* Ba2YNbO6 (space group Fm-3m): PBE (remark: doubtful) static k value 80 [experiment: static permittivity 33 (at 1 MHz)]
* trigonal Zn<sub>5</sub>CdS<sub>3</sub>Se<sub>3</sub> (space group P3m1, trigonal), +0.75% shear strain between [1-100] and [11-20]: PBE electron effective mass m* 0.12 mₑ
* Pb2SnHgTe4 (space group P4/mmm): PBEsol density ρ 8.247 g/cm^3, average nearest-neighbor distance ⟨d<sub>NN</sub>⟩ 3.140 Å
* NbFeCo3Cu3 (space group P-4m2): MACE-MPA-0 (machine-learned potential) formation energy from the elements 0.1 eV atom⁻¹
* monoclinic Nb<sub>2</sub>Ta<sub>4</sub>N<sub>3</sub> (space group Cm, monoclinic): rSCAN (remark: doubtful: it includes the strain energy of another functional's geometry) formation energy from the elements -1.1 eV atom⁻¹
* ReMo<sub>2</sub>S<sub>3</sub>Se<sub>3</sub>, sheet, +1.5% biaxial strain in its plane: PBEsol ΔE vs. the undeformed cell 2.233 meV atom⁻¹, mean normal membrane stress (tension positive) 1.292 N/m
* tetragonal SnZrPb<sub>2</sub>O<sub>6</sub> (space group P4mm, tetragonal): HSE06@PBE calculated bandgap 3.5 eV
* trigonal ZnGePAs (space group P3m1, trigonal): PBEsol bulk modulus B<sub>0</sub> 70 GPa
* LaFeO3 (space group R-3c), spins ferromagnetic: MS2 (remark: doubtful: it includes the strain energy of another functional's geometry) formation energy from the elements -2.7 eV atom⁻¹ [experiment: LaFeO3 (Pnma): formation enthalpy -1374 kJ/mol (298 K)]
* trigonal SnBaAu<sub>2</sub>O<sub>4</sub> (space group P-3m1, trigonal): MACE-MPA-0 (machine-learned potential) formation energy from the elements -1.1 eV atom⁻¹
* trigonal SnZrS<sub>3</sub>Se (space group P3m1, trigonal), +0.75% biaxial strain in the (0001) plane: PET-MAD-S 1.6+D3(BJ) (machine-learned potential) ΔE vs. the undeformed cell 1.219 meV atom⁻¹, average in-plane normal stress (+ tensile, − compressive) 1.098 GPa
* tetragonal Pd<sub>2</sub>GdP<sub>2</sub> (space group I4/mmm, tetragonal): WC total magnetic moment per atom 1.4 μ_B/atom
* monoclinic CoRu<sub>2</sub> (space group C2/c, monoclinic), on the lattice of Ru2Rh: optB88-vdW calculated bandgap 0.0 eV
* tetragonal AlScYN<sub>3</sub> (space group I4mm, tetragonal): PBE atomic volume 12 Å³/atom
* GaAlAsSb (space group Pmm2): PBE a-axis length 4.232 Å, lattice parameter b 4.241 Å, cell length c 5.972 Å, density ρ 4.545 g/cm^3, average nearest-neighbor distance ⟨d<sub>NN</sub>⟩ 2.560 Å, distance from aluminum to the closest atom in its first coordination shell 2.521 Å
* CsRbO (space group F-43m), -1% biaxial strain in the (001) plane: PBE electron effective mass m* 0.34 mₑ
* cubic copper (space group Fd-3m, cubic): GFN1-xTB (tight binding) atomic volume 15 Å³/atom [experiment: Cu (Fm-3m): volume 11.81 Å³/atom (diffraction)]
* SrAgFeO3 (space group P2/m): r2SCAN total magnetic moment per atom 0.5 μ_B/atom
* monoclinic Pb<sub>2</sub>OF<sub>2</sub> (space group C2/m, monoclinic): r2SCAN electron effective mass m* 0.60 mₑ
* tetragonal VTaC<sub>2</sub> (space group P4/mmm, tetragonal): PBE (remark: without LO-TO splitting) highest Γ-point phonon frequency 678 cm^-1
* CdZn2S3 (space group P3m1): PBE atomic volume 22 Å³/atom
* rhombohedral LaBa<sub>2</sub>SbO<sub>6</sub> (space group R-3, rhombohedral): PET-OMAD-S (machine-learned potential) atomic volume 16 Å³/atom
* Ta2Nb2CN3 (space group Cm): PBEsol DOS near E<sub>F</sub> (about ±0.2 eV) 0.349 states/eV per atom
* cubic CoZn (space group Pm-3m, cubic): LDA (remark: without LO-TO splitting) highest Γ-point phonon frequency 283 cm^-1